Computed values

crystal & space group & case & functional & remark & result & measured \\
\hline
Hf$_{6}$GaBi$_{2}$ & P-62m & neutral O$_{\mathrm{i}}$, simulation box of 27 atoms & HSE & - & density of states within about 0.4 eV of the Fermi level 0.298 states/eV per atom & - \\
ZnCd$_{2}$Te$_{3}$ & Cmc2$_{1}$ & - & PET-MAD-S 1.6 (machine-learned potential) & - & volume 32.8 Å³/atom & - \\
Zn$_{8}$S$_{3}$Se$_{2}$Te$_{3}$ & Pm & neutral V$_{\mathrm{Te}}$ (site 3 of 3), simulation box of 32 atoms & HSE & - & computed widest gap near the Fermi level 1.886 eV; computed gap between filled and empty levels 1.886 eV & - \\
(100) Cu$_{2}$Ru$_{3}$O$_{8}$ surface & C2/m & 14.1 Å slab & GGA-PBEsol & doubtful & surface energy 0.34 J/m2 & - \\
MgTaCu$_{4}$ & F-43m & - & GGA-PBEsol & - & density of states within about 0.4 eV of the Fermi level 0.679 states/eV per atom & - \\
Nb$_{2}$VGe$_{6}$ & C222 & - & r²SCAN & - & volume 15.6 Å³/atom & - \\
SrY$_{2}$F$_{8}$ & P4/mmm & neutral V$_{\mathrm{F}}$, 33-atom cell, μ$_{i}$ = μ$_{i}$(pure element) & HSE & doubtful: it includes the strain energy of another functional's geometry & defect formation energy 6.74 eV & - \\
(110) Pb$_{2}$SSe surface & P4/nmm & 12.3 Å slab & r2SCAN+SOC & - & surface energy 0.15 J/m2 & - \\
Sc$_{4}$PtIn$_{3}$ & P4/mmm & - & AM05 & - & density of states within about 0.2 eV of the Fermi level 0.791 states/eV per atom & - \\
MgCN2 & R-3m & - & LDA & - & volume 10.4 Å³/atom & - \\
GdAgGe & P-62m & - & GGA-PBEsol & - & energy of formation -0.71 eV/atom & - \\
CoIrRu$_{16}$ & C2/m & - & v2-sregTM & - & density of states within about 0.4 eV of the Fermi level 1.089 states/eV per atom & - \\
Ca3Ni2Ga4 & C2/m & - & GGA-PBEsol & - & volume 19.7 Å³/atom & - \\
(100) Ag$_{2}$SnTe$_{3}$ surface & Cmc2$_{1}$ & 13.5 Å slab & HSE & - & computed band gap 1.12 eV & bulk Ag2SnTe3 (phase not stated): band gap = 0.08 eV (electrical) \\
Sc$_{2}$ZrNi$_{4}$Si$_{4}$ & Immm & Pb$_{\mathrm{Si}}$ (6-fold site), site fraction 1/16 & GGA-PBEsol & - & density of states within about 0.4 eV of the Fermi level 0.542 states/eV per atom & - \\
AcScTeO$_{6}$ & P312 & neutral Sc$_{\mathrm{i}}$, 27-atom cell, μ$_{i}$ = μ$_{i}$(pure element) & mBEEF & doubtful: it includes the strain energy of another functional's geometry & defect formation energy -2.03 eV & - \\
(110) NaCNS surface & Pnma & 9.6 Å slab & LDA & - & computed band gap 3.13 eV & - \\
Mg$_{2}$Cd$_{2}$ZnS$_{5}$ & Cm & - & HSE & - & lattice constant a 13.36 Å; lattice constant b 4.026 Å; lattice constant c 9.883 Å & - \\
Au$_{4}$Li$_{2}$Pd & Immm & - & PET-MAD-S 1.6 (machine-learned potential) & - & volume 16.0 Å³/atom & - \\
(100) Ti$_{2}$NiZn$_{5}$ surface & I4/mmm & 3.8 Å slab & PBEsol+DMFT & - & computed band gap 0.00 eV & - \\
NbO-type tungsten mononitride & - & O$_{\mathrm{N}}$, site fraction 1/12 & HSE12 & - & density of states within about 0.4 eV of the Fermi level 0.181 states/eV per atom & - \\
manganese aluminum & - & (100)-oriented slab, ~8 Å thick, indexed on the ordered crystal's axes, outermost Al replaced by Sn & HSE & - & net moment 1.77 μB/atom & - \\
brownmillerite-type dicalcium aluminate & - & Ag$_{\mathrm{Ca}}$, site fraction 1/8 & r²SCAN & - & lattice constant a 14.25 Å; lattice constant b 5.420 Å; lattice constant c 5.256 Å; mean distance from the doped site to its 7 nearest neighbours 2.431 Å; change in volume per atom -0.028 % & - \\
TaCrMo$_{4}$ & P2/m & - & AM05 & - & computed band gap 0.00 eV & - \\
SrIr$_{2}$As$_{2}$ & I4/mmm & Si$_{\mathrm{As}}$, site fraction 1/10 & r²SCAN & - & lattice constant a 4.060 Å; lattice constant c 12.16 Å; mean distance from the doped site to its 4 nearest neighbours 2.366 Å; change in volume per atom -0.601 % & - \\
Cu2HgGeS2Se2 & Fmm2 & (110) surface, 8.4 Å film & HSE12 & - & ionization energy 6.06 eV & - \\
Au$_{3}$CuIn$_{2}$Sn$_{6}$ & P-3m1 & - & GGA-PBEsol & - & density of states within about 0.4 eV of the Fermi level 0.410 states/eV per atom & - \\
TiAl$_{8}$ & I4/mmm & - & GGA-PBEsol & - & density of states within about 0.2 eV of the Fermi level 0.561 states/eV per atom & - \\
(11-20) RbMgRhCl$_{6}$ surface & P312 & 6.2 Å slab & r²SCAN & - & electron affinity 5.91 eV & - \\
TaV$_{2}$SnS$_{8}$ & P2/m & Ga$_{\mathrm{V}}$ (site 2 of 2), site fraction 1/4 & rVV10 & - & density of states within about 0.4 eV of the Fermi level 0.431 states/eV per atom; spin polarisation near the Fermi level 56.22 %; net spin moment of the cell 3.415 μB; largest spin moment on one atom 1.374 μB & - \\
stannite CZTSe & - & - & GGA-PBEsol & - & computed gap between filled and empty levels 0.000 eV; computed widest gap near the Fermi level 0.505 eV & Cu2ZnSnSe4 (I-4): band gap = 1.0 eV \\
MgZrPdCu & F-43m & - & EAM (force field) & - & longitudinal speed of sound in a polycrystal 4.871 km/s; transverse speed of sound in a polycrystal 2.267 km/s; elastic Debye temperature 292.9 K & - \\